{"compound": "LuHSe", "space_group": "P-6m2", "method": "HSE06", "computed least direct gap [eV]": 2.69}
{"compound": "Ir2P", "space_group": "Fm-3m", "method": "r2SCAN", "net magnetic moment [μB/atom]": 0.00}
{"compound": "pyrite-type CdO2", "method": "r2SCAN+rVV10", "density [g/cm³]": 6.47, "energy above competing phases [meV/atom]": 176, "cohesive energy [eV/atom]": 3.06}
{"compound": "NaYCl4", "space_group": "P2/c", "method": "r2SCAN+rVV10", "density [g/cm³]": 2.64, "energy above competing phases [meV/atom]": 9, "cohesive energy [eV/atom]": 4.30}
{"compound": "AcOBr", "space_group": "P4/nmm", "method": "r2SCAN", "computed least direct gap [eV]": 4.74}
{"compound": "Sm2Bi4O9", "space_group": "P2", "method": "HSE06", "formation energy [eV/atom]": -1.93}
{"compound": "BiSCl", "space_group": "Pnma", "method": "r2SCAN+rVV10", "density [g/cm³]": 5.73, "energy above competing phases [meV/atom]": 21, "cohesive energy [eV/atom]": 3.12, "experimental value": "density = 6.04 g/cm³ (298 K, X-ray)"}
{"compound": "rock-salt VH", "space_group": "Fm-3m", "method": "r2SCAN+rVV10", "largest atomic moment [μB]": 0.09, "magnetisation [T]": 0.09, "size of the spin polarisation at Fermi level [%]": 8}
{"compound": "Sr3AlP3", "space_group": "Cmce", "system": "start: r²SCAN", "method": "GW (G₀W₀@r2SCAN)", "computed band gap [eV]": 2.16}
{"compound": "Ag2Si2O5", "space_group": "P2_1", "method": "r2SCAN", "net magnetic moment [μB/atom]": 0.00}
{"compound": "Si: silicon with 1 As and 2 Ga added, and 1 Si removed, structure 57c824", "method": "PBEsol", "energy from the start [eV]": -0.18}
{"compound": "Ti2Pd2In", "space_group": "P4/mbm", "method": "r2SCAN", "volume [Å³/atom]": 16.9}
{"compound": "SiC: 4H-SiC with 1 C and 1 N added, and 2 Si removed, structure f6c727", "method": "PBEsol", "energy from the start [eV]": -7.16}
{"compound": "LaEuAsSe", "space_group": "P4/mmm", "method": "r2SCAN+rVV10", "formation energy [eV/atom]": -2.08}
{"compound": "BPS4", "space_group": "I-4", "method": "r2SCAN+rVV10", "volume [Å³/atom]": 18.7, "experimental value": "BPS4 (I222): volume = 22.15 Å³/atom (diffraction)"}
{"compound": "vacancy on a fourfold site next to Sn and Sc in Y2O3 at a relative chemical potential Δμ(O) of −2 eV", "method": "HSE06", "depth of the first electron [eV]": 3.08, "optical depth of the first electron [eV]": 4.63}